DFT results

tetragonal PbGaSbO4 in P42/m, tetragonal | HSE06 | calculated minimum direct band gap: 3.05 eV
tetragonal BeSi3As2 in I-4m2, tetragonal | r2SCAN | calculated minimum direct band gap: 0.72 eV
rhombohedral CaAl2Te2S2 in R-3m, rhombohedral | HSE06 | calculated minimum direct band gap: 3.31 eV | calculated energy gap including spin-orbit interaction: 2.94 eV
tetragonal CsB3H in I4/mmm, tetragonal | HSE06 | calculated minimum direct band gap: 1.12 eV
tetragonal CsAlTe2 in I-42d, tetragonal | HSE06 | calculated minimum direct band gap: 2.99 eV | calculated energy gap including spin-orbit interaction: 2.82 eV
hexagonal Cr5N6 in P63/mcm, hexagonal | HSE06 | calculated minimum direct band gap: 0.62 eV
LiScZr2N4 in R-3m | HSE06 | calculated minimum direct band gap: 3.19 eV | calculated energy gap including spin-orbit interaction: 2.29 eV
monoclinic AgVF6 in C2/m, monoclinic | HSE06 | calculated minimum direct band gap: 2.17 eV
SnGe2S3 in Pnma | HSE06 | calculated minimum direct band gap: 1.52 eV | calculated energy gap including spin-orbit interaction: 1.17 eV
monoclinic BeAl4B2O10 in Pc, monoclinic | HSE06 | calculated minimum direct band gap: 8.16 eV
tetragonal lead(II) chromate in I41/amd, tetragonal | HSE06 | calculated minimum direct band gap: 2.85 eV | calculated energy gap including spin-orbit interaction: 2.74 eV [lab value: PbCrO4 (P21/c): band gap = 2.3 eV; PbCrO4 (monazite, monoclinic P21/n, P21/c): band gap = 2.3 eV (optical absorption)]
orthorhombic Sc2TiO5 in Cmcm, orthorhombic, spin polarisation off | r2SCAN | calculated minimum direct band gap: 3.73 eV
orthorhombic CaLu2O4 in Pnma, orthorhombic | HSE06 | calculated minimum direct band gap: 5.35 eV | calculated energy gap including spin-orbit interaction: 5.32 eV
monoclinic SnB3O6 in P21/c, monoclinic | r2SCAN | calculated minimum direct band gap: 3.44 eV
CuAlF4 in P21/c | HSE06 | calculated minimum direct band gap: 3.91 eV
orthorhombic yttrium(III) fluoride | HSE06 | calculated minimum direct band gap: 10.34 eV